Relaxed structures from a DFT study of interstitial N in NbO2 (I41/a)

They can include metastable forms and reference structures, such as a clean host or a free molecule. Learned potentials proposed many of the starting structures, and made any amorphous part.

A periodic cell (NNb64O128, charge +1), relaxed in r2SCAN:
193
Lattice="6.8629 6.8629 8.9857 -6.8629 6.8629 8.9857 0 -13.7257 5.9905" pbc="T T T"
Nb 1.589 1.709 2.885
O -0.367 -5.169 2.972
O 0.367 -1.669 3.023
O -0.343 1.655 2.99
O -1.692 -3.276 4.428
O -1.716 -0.193 4.465
O 1.756 0.336 4.494
O 1.587 3.045 4.538
Nb -1.709 1.85 4.626
Nb 1.742 -1.595 4.693
Nb 1.84 -5.147 5.812
Nb -1.846 -1.733 5.819
O -0.145 -12.018 5.907
O 0.199 -8.646 5.876
O -3.248 1.712 5.924
O -0.179 1.677 5.944
O -0.166 -5.109 6.046
O 0.18 -1.729 6.047
O 3.801 1.759 5.999
Nb 1.841 1.688 6.179
Nb 1.731 -8.434 7.25
Nb -1.724 -5.002 7.338
Nb 1.733 -1.89 7.342
Nb -1.723 1.613 7.314
O -1.715 -7.028 7.539
O 1.654 -6.515 7.459
O 1.761 -3.82 7.52
O -1.718 -3.057 7.502
O -1.737 -0.329 7.477
O 1.713 3.262 7.482
O -1.704 3.63 7.535
O 5.154 3.633 7.465
Nb 1.429 5.318 7.462
O 1.738 -10.447 7.598
O -1.704 -10.164 7.587
O 1.742 0.163 7.557
Nb -5.124 5.314 7.737
Nb -5.016 1.709 8.822
Nb 1.567 1.722 8.831
Nb -1.694 5.228 8.805
Nb 4.951 5.198 8.816
Nb -1.604 -8.582 8.861
O 3.612 -5.252 8.906
O -3.615 -1.735 8.946
O 3.023 5.159 8.936
O 0.388 -8.596 9.037
O -0.363 -5.161 8.964
O -3.085 -5.144 8.981
O 0.374 -1.706 8.953
O 3.107 -1.731 8.966
O -3.088 1.745 9.001
O -0.367 1.727 8.994
O 3.616 1.736 9.024
Nb 1.564 -5.197 9.137
Nb -1.566 -1.674 9.096
O 0.302 5.137 9.073
O -3.622 5.151 9.16
Nb -5.158 -1.615 10.3
Nb 5.137 1.872 10.34
Nb 2 -8.786 10.403
O 1.726 -3.624 10.389
O -1.697 -3.233 10.371
O -1.714 -0.151 10.424
Nb -5.189 4.984 10.405
O 1.674 7.023 10.406
O -1.725 -9.942 10.484
O -1.725 -7.192 10.477
O 1.705 -6.72 10.509
O 5.144 -0.18 10.527
O -5.155 0.318 10.48
O 1.726 0.342 10.46
O -5.147 3.058 10.51
O 1.731 3.076 10.463
O 5.114 3.814 10.481
O -1.718 3.855 10.455
O 5.133 6.489 10.494
O -1.707 6.648 10.483
O -5.108 7.057 10.528
O 5.164 -3.288 10.56
Nb 1.723 -1.593 10.613
Nb -1.723 1.944 10.611
Nb -1.707 -5.251 10.654
Nb 1.715 5.009 10.694
Nb -1.834 -1.702 11.75
Nb -5.298 -5.217 11.829
Nb 1.846 -5.146 11.804
O 0.314 -8.603 11.882
Nb 5.316 -1.723 11.853
O -3.252 1.705 11.915
O -0.179 1.722 11.904
Nb 1.851 8.527 11.861
O -3.835 -8.614 11.965
O 3.771 -5.168 11.976
O -3.252 -5.08 12.002
O -0.172 -5.049 12.041
O -3.761 -1.706 11.966
O 0.171 -1.711 11.998
O 3.268 -1.713 11.975
O 3.773 1.71 11.974
O 0.164 5.112 11.972
O -3.783 5.153 11.99
O 3.261 5.151 11.972
O -0.228 8.511 11.986
O 3.782 8.501 11.956
O -3.179 8.56 11.992
Nb -1.89 -8.552 12.12
O 2.982 -8.41 12.143
Nb -5.299 1.684 12.135
Nb 1.848 1.704 12.138
Nb 5.286 5.144 12.138
Nb -1.856 5.303 12.108
Nb -1.724 -4.945 13.318
Nb 1.73 -1.884 13.257
Nb -1.721 1.765 13.285
Nb 1.714 5.272 13.333
O 5.109 -7.073 13.357
O -1.687 -0.272 13.418
O -5.137 3.257 13.397
Nb -1.698 9.066 13.448
O -1.709 -6.955 13.483
O -5.008 -6.487 13.522
O 1.615 -6.484 13.496
O -5.13 -3.825 13.451
O 1.742 -3.794 13.514
O 5.137 -3.098 13.46
O -1.691 -2.981 13.512
O 5.15 -0.358 13.486
O -5.135 0.162 13.454
O 1.718 0.153 13.509
O 1.686 3.245 13.538
O -1.71 3.703 13.536
O -1.703 6.834 13.456
O 1.704 7.198 13.537
O 1.836 9.885 13.466
Nb 5.143 -5.037 13.617
Nb -5.09 -1.906 13.585
Nb 5.149 1.569 13.654
Nb 1.574 1.687 14.81
Nb -1.573 5.29 14.778
O 3.594 -5.153 14.929
O 3.13 -1.755 14.882
Nb -1.49 -1.485 14.942
O -3.065 -5.025 15.019
O -0.376 -5.048 15.006
O -3.569 -1.709 14.954
O 0.432 -1.709 15.002
O -0.377 1.635 14.983
O -3.071 1.656 14.976
O 3.602 1.724 15.013
O 3.085 5.123 14.993
O 0.35 5.173 15.012
O -0.353 8.576 14.977
O -3.572 5.162 15.055
Nb -5.019 -5.119 15.177
Nb 1.579 -5.135 15.152
Nb 5.115 -1.741 15.185
Nb 1.605 8.571 15.16
Nb 5.158 -5.289 16.282
O -1.656 -3.034 16.332
O 1.698 10.145 16.447
O 1.708 -3.628 16.517
Nb 2.005 -1.578 16.506
O -1.644 -0.375 16.5
O 1.795 0.342 16.454
O 1.696 3.034 16.454
O -1.709 3.774 16.451
O -1.718 6.53 16.507
O 1.724 7.026 16.457
Nb -1.708 -5.085 16.637
Nb -1.72 1.885 16.593
Nb 1.718 4.962 16.617
Nb -1.701 8.44 16.648
O 0.408 -1.582 17.788
O -3.744 -1.549 17.802
O -0.182 1.645 17.894
O 0.163 5.123 17.889
Nb -1.683 -1.967 18.027
O 0.161 12.024 18.012
O 3.057 -1.763 18.113
Nb 1.854 1.682 18.148
O -0.174 8.617 18.05
Nb -1.834 5.132 18.17
Nb -1.721 1.587 19.273
O -1.732 -0.388 19.425
O -2.87 -2.911 19.503
N -0.603 -2.898 19.525
Nb 1.313 -1.966 19.54
O 1.676 0.121 19.459
O 1.668 3.221 19.54
Nb -1.766 -1.781 21.038
O -0.365 1.666 20.964
O 0.384 5.159 20.987
O 0.332 -1.466 21.2

A periodic cell (NNb32O64, charge +3), relaxed in r2SCAN with forces of up to 0.28 eV/Å left:
97
Lattice="-6.8629 -6.8629 -2.9952 -6.8629 6.8629 -2.9952 0 0 -11.981" pbc="T T T"
O -11.91 0.345 -16.477
O -9.851 1.57 -15.164
O -7.023 -5.147 -14.955
O -10.634 -1.696 -14.99
O -7.232 1.775 -14.921
O -6.676 5.373 -14.855
Nb -8.692 -1.699 -14.806
Nb -5.137 -1.591 -13.601
O -5.199 0.319 -13.568
Nb -5.152 4.991 -13.558
O -5.115 -3.745 -13.494
O -8.578 -0.126 -13.506
O -11.968 0.282 -13.517
O -5.225 3.099 -13.495
O -8.422 3.868 -13.499
O -8.587 -3.23 -13.389
Nb -8.946 1.986 -13.434
Nb -11.958 -1.733 -13.268
Nb -8.438 -1.635 -12.152
O -7.144 -5.372 -12.134
Nb -1.798 -1.648 -12.144
O -7.294 1.74 -12.063
O -6.45 -1.744 -11.965
O -3.792 -1.699 -11.977
O -3.308 1.717 -12.028
Nb -5.081 -5.071 -11.862
O -10.434 -1.587 -11.881
O -6.496 5.235 -11.923
O -9.971 1.471 -11.802
Nb -5.345 1.602 -11.836
Nb -8.426 5.222 -11.844
Nb -1.739 1.597 -10.643
O -5.131 3.2 -10.624
O -8.583 3.641 -10.59
Nb -8.231 -4.893 -10.537
O -6.29 -3.871 -10.499
N -3.998 -3.895 -10.458
Nb -5.098 -2.204 -10.455
O -8.378 -0.334 -10.474
O -5.12 0.108 -10.451
O -12.051 0.344 -10.471
O -8.673 -2.992 -10.444
O -1.896 -0.343 -10.433
Nb -8.537 1.618 -10.294
Nb -4.94 1.687 -9.17
Nb -5.183 -5.082 -9.09
O -10.097 1.714 -8.966
O -6.479 -1.756 -8.905
O -3.76 -1.747 -8.899
Nb -8.686 -1.637 -8.865
O -10.603 -1.549 -8.932
O -6.944 1.788 -8.939
O -2.989 1.775 -8.891
O -6.648 5.17 -8.919
O -7.275 -5.318 -8.848
Nb -8.519 1.868 -7.69
Nb -5.104 5.021 -7.587
O -5.168 -3.767 -7.482
O -8.574 -3.236 -7.545
Nb -5.13 -1.532 -7.498
O -1.711 -0.158 -7.464
O -11.996 0.425 -7.47
O -5.069 0.362 -7.47
O -8.456 -0.161 -7.382
O -5.038 3.131 -7.444
O -8.524 3.806 -7.448
Nb -12.038 -1.595 -7.291
O -2.992 1.765 -6.184
Nb -5.342 -5.16 -6.112
Nb -8.491 -1.741 -6.141
Nb -1.79 -1.714 -6.139
O -7.071 1.765 -6.085
O -7.288 -5.133 -6.014
O -6.485 -1.801 -6.024
O -3.775 -1.816 -6.016
O -9.846 1.739 -5.964
O -6.483 5.252 -6.007
O -10.491 -1.616 -5.915
Nb -11.799 1.684 -5.865
Nb -5.001 1.739 -5.797
Nb -8.428 5.156 -5.826
O -5.155 0.096 -4.56
Nb -8.26 1.568 -4.56
O -5.13 3.356 -4.562
O -5.137 -3.853 -4.499
O -8.6 -3.057 -4.528
O -8.434 -0.363 -4.497
O -1.841 -0.342 -4.489
Nb -2.066 1.585 -4.452
O -8.541 3.635 -4.456
Nb -8.586 -4.991 -4.263
Nb -5.141 -1.842 -4.31
Nb -5.125 1.726 -3.21
O -6.664 -1.846 -3.012
O -3.617 -1.806 -3.007
O -3.155 1.781 -2.811
O -1.747 -0.142 -1.585

A periodic cell (NNb64O128, charge +3), relaxed in r2SCAN:
193
Lattice="6.8629 6.8629 8.9857 -6.8629 6.8629 8.9857 0 -13.7257 5.9905" pbc="T T T"
O -0.324 1.532 2.833
O -0.36 -5.165 2.967
O 0.373 -1.597 2.985
Nb 1.758 1.825 3.125
O -1.65 -3.224 4.425
O -1.724 -0.133 4.491
O 1.697 0.334 4.483
Nb -1.406 1.949 4.453
O 0.566 3.002 4.485
N 2.866 2.969 4.55
Nb 1.713 -1.672 4.714
O -3.083 1.757 5.746
Nb 1.843 -5.109 5.8
Nb -1.858 -1.678 5.82
O 0.194 -8.668 5.922
Nb 1.66 1.83 5.925
O -0.17 -12.014 5.965
O -0.153 -5.104 6.078
O 0.176 -1.639 6.085
O -0.439 1.557 6.117
O 3.702 1.45 6.194
Nb 1.719 -8.452 7.326
O 1.713 -6.554 7.415
Nb -1.704 -4.952 7.351
Nb 1.717 -1.891 7.382
O -1.719 3.615 7.448
O 5.052 3.601 7.416
O -1.685 -7.028 7.5
O 1.717 -3.788 7.525
O -1.696 -3.03 7.512
O -1.821 -0.313 7.503
O 1.646 0.345 7.496
Nb -2.105 1.596 7.475
Nb 1.719 5.258 7.458
O -1.709 -10.138 7.551
O 1.653 3.07 7.551
Nb -5.164 5.238 7.679
Nb -1.571 -8.558 8.812
Nb -5.052 1.7 8.761
Nb -1.616 5.126 8.826
Nb 5.065 5.129 8.793
O 3.587 -5.178 8.909
O -3.601 -1.734 8.937
O 0.406 -8.623 8.983
O -3.059 -5.163 8.987
O -0.338 -5.183 8.954
O 3.075 -1.683 8.99
O 0.367 -1.648 8.974
Nb 1.477 1.597 8.951
O -0.443 1.721 8.976
O 3.586 1.733 9.029
O 0.369 5.088 8.985
O 3.068 5.1 8.982
Nb -1.58 -1.668 9.15
O -3.615 5.219 9.057
Nb 1.591 -5.275 9.174
O -3.103 1.749 9.174
Nb -5.137 -1.583 10.31
Nb 5.125 1.896 10.349
O 1.709 -3.674 10.418
O -1.674 -3.245 10.41
Nb -5.141 5.02 10.401
O -1.835 -9.875 10.5
Nb 1.76 -9.07 10.508
O -1.616 -7.203 10.461
O 1.738 -6.811 10.517
O -5.125 -3.605 10.543
O 5.167 -0.174 10.496
O -1.711 -0.147 10.474
O -5.134 0.343 10.474
O 1.692 0.31 10.483
O 1.689 3.028 10.456
O -5.144 3.119 10.475
O -1.743 3.811 10.468
O 5.156 3.83 10.504
O -1.635 6.494 10.456
O 5.018 6.516 10.467
O 1.681 7.015 10.496
O -5.065 7.234 10.49
Nb -1.687 -5.256 10.639
O 5.15 -3.266 10.597
Nb 1.716 -1.693 10.664
Nb -1.705 1.891 10.74
Nb 1.722 4.975 10.679
Nb 1.872 -5.237 11.816
Nb -5.26 -5.143 11.815
Nb -1.834 -1.707 11.822
Nb 5.306 -1.683 11.834
O 0.168 5.092 11.948
O -3.009 8.433 11.86
Nb 1.901 8.571 11.887
O -3.755 -8.5 12.029
O -3.235 -5.177 12.024
O 3.793 -5.153 11.998
O -0.142 -5.132 12.02
O -3.765 -1.719 12.001
O 3.262 -1.689 12.029
O -3.258 1.733 11.995
O -0.145 1.715 12.001
O 3.796 1.706 11.984
O 3.253 5.117 11.975
O -3.786 5.227 11.985
O -0.306 8.618 11.989
O 3.824 8.605 12.021
O 0.331 -8.626 12.057
O 3.118 -8.586 12.07
Nb -1.837 -8.524 12.104
O 0.18 -1.71 12.065
Nb -5.298 1.693 12.09
Nb 5.294 5.209 12.134
Nb 1.872 1.694 12.175
Nb -1.849 5.178 12.167
Nb -1.683 -5.001 13.29
Nb 1.735 -1.911 13.339
O -5.173 3.274 13.338
Nb 1.705 5.263 13.331
O 5.091 -7.055 13.437
Nb -1.712 1.6 13.377
O 1.688 -6.562 13.52
O -5.126 -6.484 13.53
O -5.114 -3.816 13.512
O 1.726 -3.824 13.513
O -1.698 -3.078 13.505
O 5.15 -3.057 13.453
O -1.741 -0.339 13.505
O 5.181 -0.325 13.496
O -5.146 0.187 13.462
O 1.737 0.159 13.543
O -1.714 6.75 13.455
O 1.68 7.204 13.495
O 1.698 9.959 13.502
O -1.623 -7.036 13.557
Nb 5.203 -4.978 13.564
Nb -5.125 -1.84 13.616
O 1.728 3.237 13.55
O -1.758 3.646 13.564
Nb 5.174 1.614 13.658
Nb -2.016 8.823 13.654
O 3.63 -5.154 14.795
Nb 1.585 1.698 14.838
Nb -1.567 5.212 14.829
O -3.612 -1.779 14.944
O -3.008 -5.139 15.004
O -0.289 -5.125 14.973
O 0.384 -1.726 14.982
O 3.105 -1.75 14.973
O -3.108 1.749 15.016
O -0.352 1.725 15.018
O 3.633 1.728 15.019
O 0.355 5.111 14.985
O 3.08 5.132 14.98
O -0.409 8.656 14.971
Nb -4.946 -5.193 15.059
Nb -1.548 -1.711 15.128
Nb 5.034 -1.715 15.148
O -3.621 5.268 15.062
Nb 1.726 8.576 15.13
Nb 1.719 -5.155 15.192
Nb 5.128 -5.296 16.248
O -1.742 -0.155 16.389
O -1.762 3.818 16.433
O 1.651 6.981 16.404
O 1.707 10.18 16.406
Nb -1.503 -5.305 16.527
O -5.125 -3.753 16.458
O 1.702 -3.607 16.485
O -1.744 -3.232 16.484
O 1.754 0.352 16.465
O 1.743 3.042 16.463
O -1.637 6.486 16.529
Nb 1.747 -1.573 16.644
Nb -1.714 1.89 16.637
Nb 1.713 4.998 16.634
Nb -1.723 8.414 16.698
Nb -1.814 -1.667 17.791
O -0.16 1.701 17.938
O -3.793 -1.715 17.959
O 3.279 -1.67 18.031
O 0.197 -1.617 18.013
O 0.171 5.046 17.95
O -0.176 8.66 18.022
Nb 1.868 1.723 18.127
Nb -1.842 5.125 18.148
O 0.165 12.111 18.098
Nb 1.73 -1.837 19.317
Nb -1.732 1.601 19.283
O -1.563 -3.016 19.412
O -1.793 -0.339 19.506
O 1.741 0.189 19.524
O 0.355 -1.648 20.983
O -0.335 1.658 20.965
O 0.382 5.16 20.989
Nb -1.563 -1.707 21.089

A periodic cell (NNb32O64, charge +3), relaxed in HSE06 with forces of up to 0.15 eV/Å left:
97
Lattice="-6.8629 -6.8629 -2.9952 -6.8629 6.8629 -2.9952 0 0 -11.981" pbc="T T T"
Nb -12.053 -1.616 -16.661
O -12.111 0.358 -16.261
O -7.243 -5.266 -15.033
O -10.654 -1.73 -14.975
O -10.189 1.723 -14.978
O -7.122 1.725 -14.96
O -6.792 5.092 -14.918
Nb -8.751 -1.725 -14.807
Nb -8.645 1.885 -13.682
Nb -5.181 -1.965 -13.627
O -5.24 -3.856 -13.494
O -8.6 -3.273 -13.495
O -12.038 0.234 -13.464
O -8.734 3.784 -13.481
O -8.589 -0.202 -13.447
O -5.141 0.344 -13.387
O -5.154 3.084 -13.443
Nb -8.489 -1.753 -12.174
Nb -1.864 -1.745 -12.189
O -7.244 1.948 -12.175
Nb -11.781 1.775 -12.067
O -2.985 1.887 -12.133
O -7.313 -5.15 -12.006
O -6.541 -1.71 -11.983
O -3.85 -1.681 -11.991
Nb -5.157 1.663 -12.038
O -10.525 -1.725 -11.927
O -9.853 1.676 -11.94
O -6.559 5.083 -11.936
Nb -8.457 5.091 -11.821
Nb -5.386 -5.086 -11.701
O -4.051 0.535 -10.58
N -6.251 0.553 -10.583
O -5.169 -3.588 -10.463
O -8.571 -3.094 -10.488
Nb -5.186 -1.22 -10.457
O -8.681 -0.373 -10.473
O -1.658 -0.355 -10.481
O -11.958 0.34 -10.457
Nb -8.152 1.447 -10.526
Nb -2.094 1.471 -10.473
O -8.546 3.586 -10.471
O -5.123 3.053 -10.447
Nb -8.559 -4.999 -10.292
Nb -5.171 5.073 -10.297
Nb -11.783 1.762 -9.218
Nb -5.18 1.477 -9.066
O -7.023 -5.161 -8.98
O -6.584 -1.767 -8.979
O -3.77 -1.718 -8.965
O -9.878 1.709 -8.975
O -10.654 -1.752 -8.937
O -3.106 1.798 -8.861
O -6.68 5.167 -8.936
Nb -8.77 -1.743 -8.836
O -7.259 1.812 -8.813
Nb -5.191 -1.52 -7.659
O -12.041 0.406 -7.679
Nb -5.177 4.955 -7.612
O -5.108 -3.669 -7.486
O -8.554 -0.193 -7.548
O -1.75 -0.216 -7.54
O -5.201 3.066 -7.524
O -8.661 3.757 -7.504
O -8.568 -3.252 -7.445
O -5.187 0.418 -7.361
Nb -8.664 1.876 -7.296
Nb -12.053 -1.552 -7.231
Nb -8.489 -1.698 -6.176
Nb -1.882 -1.737 -6.183
O -7.112 -5.121 -6.027
O -6.511 -1.698 -6.042
O -3.81 -1.709 -6.031
Nb -12.161 1.344 -5.959
O -10.124 1.626 -6.032
O -7.222 1.749 -5.998
O -3.24 1.752 -6.01
O -6.556 5.151 -5.989
O -10.456 -1.691 -5.935
Nb -8.464 5.168 -5.84
Nb -5.21 1.75 -5.719
Nb -8.436 -4.962 -4.682
Nb -1.679 1.566 -4.676
O -8.675 3.593 -4.605
O -5.168 -3.851 -4.525
O -8.484 -3.08 -4.495
O -8.598 -0.318 -4.521
O -1.755 -0.328 -4.48
O -5.166 0.219 -4.455
O -5.176 3.255 -4.391
Nb -5.184 -1.916 -4.336
Nb -8.669 1.57 -4.328
Nb -5.08 1.731 -3.09
O -6.66 -1.681 -3.02
O -3.701 -1.717 -3.019
O -3.067 1.73 -2.958
O -1.764 -0.196 -1.507

A periodic cell (NNb32O64, charge +1), relaxed in HSE06 with forces of up to 0.16 eV/Å left:
97
Lattice="-6.8629 -6.8629 -2.9952 -6.8629 6.8629 -2.9952 0 0 -11.981" pbc="T T T"
O -11.942 0.249 -16.385
O -9.829 1.59 -15.165
O -7.213 1.748 -15.024
O -7.026 -5.12 -14.944
O -10.626 -1.716 -14.942
Nb -8.704 -1.681 -14.78
Nb -5.142 -1.56 -13.668
Nb -5.135 4.991 -13.597
O -8.622 -0.125 -13.483
O -5.191 0.334 -13.52
O -5.185 3.097 -13.515
O -8.44 3.816 -13.495
O -5.162 -3.613 -13.364
O -8.571 -3.196 -13.419
O -12.042 0.376 -13.375
Nb -8.993 2.01 -13.43
Nb -12 -1.648 -13.267
Nb -1.827 -1.682 -12.173
Nb -8.421 -1.637 -12.151
O -7.191 -5.309 -12.128
Nb -5.106 -5.089 -12.041
O -6.5 -1.705 -11.971
O -3.752 -1.714 -11.999
O -3.279 1.739 -11.995
O -7.27 1.752 -12.009
O -10.487 -1.607 -11.917
O -6.494 5.194 -11.945
O -9.94 1.6 -11.781
Nb -5.348 1.662 -11.811
Nb -8.414 5.203 -11.813
Nb -1.733 1.566 -10.654
Nb -8.191 -4.866 -10.52
N -4.034 -3.967 -10.496
O -6.246 -3.923 -10.502
O -8.657 -3.019 -10.485
O -8.495 -0.317 -10.453
O -1.755 -0.336 -10.495
O -5.119 0.124 -10.484
O -12.034 0.473 -10.471
O -5.147 3.219 -10.489
O -8.536 3.659 -10.519
Nb -5.109 -2.169 -10.431
Nb -8.531 1.589 -10.251
Nb -4.943 1.629 -9.173
Nb -5.136 -4.921 -9.055
O -6.598 -1.681 -8.982
O -3.637 -1.675 -8.996
O -10.61 -1.587 -8.97
O -10.052 1.724 -8.952
O -3.002 1.758 -8.957
O -6.97 1.743 -8.92
O -6.646 5.197 -8.896
O -7.319 -5.213 -8.846
Nb -8.691 -1.669 -8.816
Nb -5.116 -1.691 -7.682
Nb -8.525 1.898 -7.662
Nb -5.117 4.973 -7.599
O -8.643 -3.24 -7.497
O -1.649 -0.155 -7.491
O -5.071 0.247 -7.504
O -11.995 0.379 -7.456
O -5.063 3.123 -7.472
O -8.53 3.8 -7.462
O -5.172 -3.813 -7.415
O -8.531 -0.172 -7.419
Nb -11.989 -1.657 -7.277
Nb -8.412 -1.727 -6.162
Nb -1.832 -1.677 -6.174
O -2.99 1.749 -6.221
O -6.49 -1.815 -6.052
Nb -5.373 -5.277 -5.965
O -7.263 -5.151 -5.984
O -3.751 -1.797 -6.04
O -7.089 1.728 -6.012
O -6.49 5.25 -6.001
O -10.476 -1.67 -5.928
O -9.898 1.742 -5.949
Nb -4.963 1.673 -5.812
Nb -8.422 5.173 -5.818
Nb -11.825 1.739 -5.742
O -5.152 0.08 -4.563
O -5.106 3.301 -4.572
O -5.129 -3.828 -4.527
O -8.587 -3.07 -4.504
O -8.47 -0.362 -4.516
O -1.831 -0.294 -4.482
Nb -8.3 1.536 -4.549
Nb -2.095 1.582 -4.49
O -8.523 3.652 -4.505
Nb -8.585 -4.961 -4.251
Nb -5.137 -1.864 -4.336
Nb -5.04 1.701 -3.239
O -6.665 -1.788 -3.028
O -3.614 -1.759 -3.022
O -6.645 5.243 -2.936
O -3.118 1.733 -2.813
O -1.705 -0.156 -1.535

A periodic cell (NNb32O64, charge -1), relaxed in HSE06 with forces of up to 0.18 eV/Å left:
97
Lattice="-6.8629 -6.8629 -2.9952 -6.8629 6.8629 -2.9952 0 0 -11.981" pbc="T T T"
O -11.939 0.237 -16.396
O -9.816 1.575 -15.212
O -7.189 1.736 -15.045
O -7.031 -5.128 -14.947
O -10.629 -1.716 -14.946
Nb -8.71 -1.675 -14.777
Nb -5.148 -1.554 -13.654
Nb -5.141 4.995 -13.611
O -8.655 -0.112 -13.479
O -5.195 0.34 -13.526
O -5.174 3.093 -13.514
O -8.424 3.784 -13.525
O -5.194 -3.613 -13.381
O -8.573 -3.195 -13.434
O -12.048 0.387 -13.382
Nb -9.049 2.012 -13.443
Nb -12.016 -1.584 -13.282
O -7.195 -5.333 -12.153
Nb -1.848 -1.697 -12.171
Nb -8.416 -1.638 -12.151
Nb -5.109 -5.081 -12.049
O -6.522 -1.669 -11.98
O -3.746 -1.708 -12.025
O -7.266 1.746 -11.99
O -3.28 1.727 -11.992
O -6.475 5.166 -11.968
O -10.493 -1.609 -11.93
Nb -5.356 1.68 -11.798
Nb -8.43 5.198 -11.795
O -9.961 1.666 -11.748
Nb -1.731 1.552 -10.657
N -4.05 -4.023 -10.566
Nb -8.158 -4.857 -10.527
O -6.265 -3.95 -10.549
O -8.681 -3.031 -10.51
O -8.521 -0.311 -10.458
O -1.739 -0.347 -10.511
O -12.041 0.45 -10.46
O -5.14 3.224 -10.464
O -8.488 3.656 -10.486
O -5.116 0.131 -10.448
Nb -5.116 -2.094 -10.307
Nb -8.536 1.594 -10.246
Nb -4.931 1.641 -9.163
Nb -5.149 -4.82 -9.023
O -6.718 -1.811 -8.986
O -3.515 -1.797 -9.04
O -10.634 -1.608 -8.987
O -2.983 1.756 -8.967
O -10.053 1.724 -8.941
O -6.972 1.736 -8.927
O -6.65 5.209 -8.882
O -7.313 -5.175 -8.818
Nb -8.672 -1.67 -8.811
Nb -5.105 -1.736 -7.734
Nb -8.518 1.891 -7.661
Nb -5.112 4.988 -7.61
O -8.694 -3.246 -7.47
O -1.614 -0.142 -7.484
O -5.053 0.247 -7.536
O -11.991 0.38 -7.457
O -5.066 3.125 -7.482
O -8.527 3.795 -7.453
O -8.543 -0.168 -7.415
O -5.16 -3.765 -7.3
Nb -11.98 -1.645 -7.286
Nb -8.4 -1.728 -6.161
Nb -1.833 -1.671 -6.17
O -2.975 1.743 -6.233
Nb -5.376 -5.269 -5.998
O -7.271 -5.147 -5.975
O -6.513 -1.78 -6.021
O -3.721 -1.756 -5.992
O -9.886 1.743 -5.957
O -7.077 1.717 -6.023
O -6.491 5.245 -6.001
O -10.474 -1.661 -5.93
Nb -4.946 1.667 -5.826
Nb -8.42 5.171 -5.816
Nb -11.812 1.733 -5.749
O -5.149 0.086 -4.552
Nb -8.288 1.53 -4.551
O -5.106 3.298 -4.582
O -5.128 -3.825 -4.494
O -8.594 -3.075 -4.495
O -8.471 -0.366 -4.514
O -1.822 -0.286 -4.459
Nb -2.095 1.591 -4.494
O -8.509 3.642 -4.513
Nb -8.586 -4.968 -4.252
Nb -5.137 -1.868 -4.329
Nb -5.033 1.704 -3.251
O -6.675 -1.77 -3.024
O -3.612 -1.75 -3.005
O -6.642 5.235 -2.955
O -3.119 1.718 -2.81
O -1.696 -0.16 -1.528

A periodic cell (NNb32O64, charge -3), relaxed in HSE06:
97
Lattice="-6.8629 -6.8629 -2.9952 -6.8629 6.8629 -2.9952 0 0 -11.981" pbc="T T T"
O -11.913 0.172 -16.429
O -6.971 -5.115 -14.992
Nb -8.716 -2.124 -14.959
O -10.605 -1.828 -14.962
O -9.873 1.648 -14.929
O -7.229 1.69 -14.75
Nb -8.567 -5.089 -13.693
O -8.397 -0.528 -13.694
Nb -5.148 4.984 -13.658
Nb -5.186 -1.609 -13.644
O -11.98 0.298 -13.506
O -5.195 0.285 -13.489
O -5.196 3.093 -13.468
O -8.504 3.819 -13.509
O -5.047 -3.655 -13.422
Nb -8.78 1.797 -13.363
O -8.601 -3.042 -13.255
Nb -12.048 -1.623 -13.3
Nb -5.249 -5.178 -12.148
Nb -1.872 -1.725 -12.101
O -7.122 -5.114 -12.016
O -10.53 -1.848 -11.96
O -6.562 -1.664 -11.965
O -3.8 -1.72 -11.99
Nb -8.596 -1.296 -11.973
N -9.686 0.559 -11.988
O -7.241 1.655 -12.021
O -3.341 1.703 -12.017
O -6.528 5.218 -12.003
O -9.913 2.724 -11.91
Nb -8.467 5.209 -11.868
Nb -11.573 1.626 -11.83
Nb -5.246 1.677 -11.801
O -1.713 -0.255 -10.552
O -5.086 -3.832 -10.511
O -8.573 -3.033 -10.493
O -5.205 0.175 -10.464
Nb -8.672 1.726 -10.451
O -5.242 3.229 -10.526
Nb -5.197 -1.907 -10.364
O -11.995 0.136 -10.417
O -8.37 3.732 -10.428
Nb -8.524 -4.942 -10.277
O -8.351 -0.367 -10.268
O -3.634 -1.603 -9.104
Nb -5.02 1.697 -9.133
O -6.992 -5.157 -8.953
O -6.655 -1.843 -8.981
O -10.624 -1.75 -9.002
O -10.126 1.69 -8.996
O -7.104 1.744 -9.012
O -3.135 1.764 -8.977
O -6.689 5.192 -8.92
Nb -8.721 -1.731 -8.796
Nb -5.113 -1.635 -7.705
Nb -8.598 1.901 -7.746
O -1.693 -0.108 -7.559
Nb -5.177 4.97 -7.639
O -5.143 -3.657 -7.457
O -8.604 -0.174 -7.513
O -11.975 0.328 -7.515
O -5.175 0.283 -7.487
O -8.599 3.789 -7.497
O -8.555 -3.248 -7.428
O -5.196 3.068 -7.44
Nb -11.989 -1.61 -7.303
Nb -5.313 -5.177 -6.187
Nb -8.391 -1.686 -6.203
Nb -1.849 -1.62 -6.183
O -7.253 1.683 -6.169
O -7.207 -5.169 -5.957
O -3.733 -1.757 -6.013
O -10.462 -1.699 -5.954
O -6.495 -1.743 -6.011
O -3.222 1.725 -5.98
O -6.543 5.149 -5.992
O -9.881 1.702 -5.947
Nb -11.813 1.687 -5.842
Nb -5.295 1.674 -5.759
Nb -8.451 5.136 -5.78
O -8.585 -3.078 -4.684
Nb -1.705 1.588 -4.651
O -5.075 -3.833 -4.547
O -8.479 -0.37 -4.484
O -1.727 -0.328 -4.461
O -5.131 0.064 -4.526
Nb -8.226 1.523 -4.464
O -5.187 3.285 -4.537
O -8.508 3.58 -4.446
Nb -8.598 -5.031 -4.276
Nb -5.118 -1.887 -4.321
Nb -5.169 1.686 -3.196
O -6.658 -1.939 -3.038
O -3.612 -1.777 -2.993
O -3.193 1.708 -3.025
O -6.653 5.202 -2.99
O -1.72 -0.202 -1.465
